glaserite-type K3YbV2O8: calculated and measured properties

### Lattice constant c
| source | value | notes |
|---|---|---|
| PBEsol | 7.52 Å | calculated |
| experiment | 7.569 Å | single crystal, 293 K, single-crystal X-ray diffraction |

### Lattice constant a
| source | value | notes |
|---|---|---|
| PBEsol | 5.872 Å | calculated |
| experiment | 5.845 Å | single crystal, 293 K, single-crystal X-ray diffraction |

### Volume
| source | value | notes |
|---|---|---|
| r²SCAN | 16.03 Å³/atom | calculated |
| experiment | 16.00 Å³/atom | 293 K, diffraction |